Computed values

Task: estimate the PBE+D3(BJ) result for AlB7N6P2 (space group Cm, No. 8) (at 1.5 gigapascals).
Answer: computed band-gap energy 0.52 eV

Task: estimate the LDA result for YTaO4 (space group I-4m2, No. 119).
Answer: hole conductivity effective mass (directional harmonic mean) 2.886 m_0, arithmetic mean of the Voigt and Reuss shear moduli 29.69 GPa, aggregate Young's modulus Y (VRH) 84.47 GPa, elastic modulus C11 370.9 GPa and elastic modulus C12 99.05 GPa
Measurements on YTaO4 (P2/c) find a Young's modulus of 182 GPa (film, nanoindentation).

Q: What does SevenNet-0 (machine-learned potential) give for PbCd3S4 (space group R3m, No. 160)?
A: The elastic modulus C11 is 52.77 GPa, the elastic modulus C12 is 40.61 GPa, the elastic modulus C13 is 32.24 GPa, the elastic modulus C33 is 76.56 GPa and the elastic modulus C44 is -4.52 GPa.

Task: estimate the SevenNet-l3i5 (machine-learned potential) result for BaSrHf2O6 (space group Fm-3m, No. 225) (remark: without LO-TO splitting).
Answer: highest optical phonon frequency at Γ 812 cm^-1

Task: estimate the r²SCAN result for Rb4NiV2O6 (space group C2/m).
Answer: largest local spin magnetic moment μ_spin 1.660 μ_B

Task: estimate the PBEsol result for Nb2TiVO8 (space group Cm, No. 8) (-1.6% equibiaxial strain in (001)).
Answer: computed band-gap energy 0.00 eV

Q: What does r2SCAN+D3(BJ) give for SnW2MoS8 (space group P3m1) (-2% uniaxial strain along [11-20])?
A: The elastic strain energy is 5.149 meV/atom and the uniaxial normal stress (compression negative) is -4.342 GPa.

Task: estimate the PET-MAD-S 1.6 (machine-learned potential) result for TaNi2 (space group I4/mmm) (remark: without LO-TO splitting).
Answer: highest optical phonon frequency at Γ 268 cm^-1

Q: What does r²SCAN give for zinc blende GaSb (space group F-43m, No. 216) (+4.5% equibiaxial strain in (001))?
A: The elastic strain energy is 29.15 meV/atom and the mean biaxial stress (tension positive) is 3.414 GPa.

Task: estimate the PBE result for GaAlWO6 (space group P-421m, No. 113) (+1% equibiaxial strain in (001)).
Answer: lattice constant a 4.633 Å, c-axis lattice parameter 8.801 Å, mass density 6.618 g/cm^3, ⟨d_NN⟩ 1.920 Å, min. Ga–1NN distance 1.987 Å and distance from Ga to its farthest first-shell neighbor 2.033 Å

Task: estimate the PET-OMat-S (machine-learned potential) result for MgZn2Se3 (space group Imm2, No. 44) (uniaxial [001] strain of +1.5%).
Answer: atomic volume 24.8 Å^3/atom

Q: What does PBEsol give for Li2O (space group Fm-3m) (+3.6% biaxial strain in the (110) plane)?
A: The atomic volume is 8.5 Å^3/atom.
Measurements on unstrained Li2O (Fm-3m) find a volume of 8.19 Å³/atom (diffraction).

Task: estimate the PBE result for Hg4SSe2Te (space group P3m1).
Answer: arithmetic mean of the Voigt and Reuss shear moduli 13.00 GPa, aggregate Young's modulus Y (VRH) 35.24 GPa, elastic modulus C11 58.42 GPa, elastic modulus C12 34.70 GPa, elastic modulus C13 27.44 GPa and elastic modulus C33 70.27 GPa

Task: estimate the LDA result for MgLu2O4 (space group I4/mmm, No. 139) (at 1.5 gigapascals).
Answer: atomic volume 10.8 Å^3/atom

Task: estimate the PBEsol result for Ba6In2NF (space group Fm-3m, No. 225) (uniaxial [001] strain of -3.6%, laterally clamped).
Answer: computed band-gap energy 0.00 eV

Q: What does r²SCAN give for Ba2ZrTiO6 (space group Fm-3m) (remark: doubtful: it includes the strain energy of another functional's geometry)?
A: The structural energy difference relative to the P4/mmm form is -12.07 meV/atom.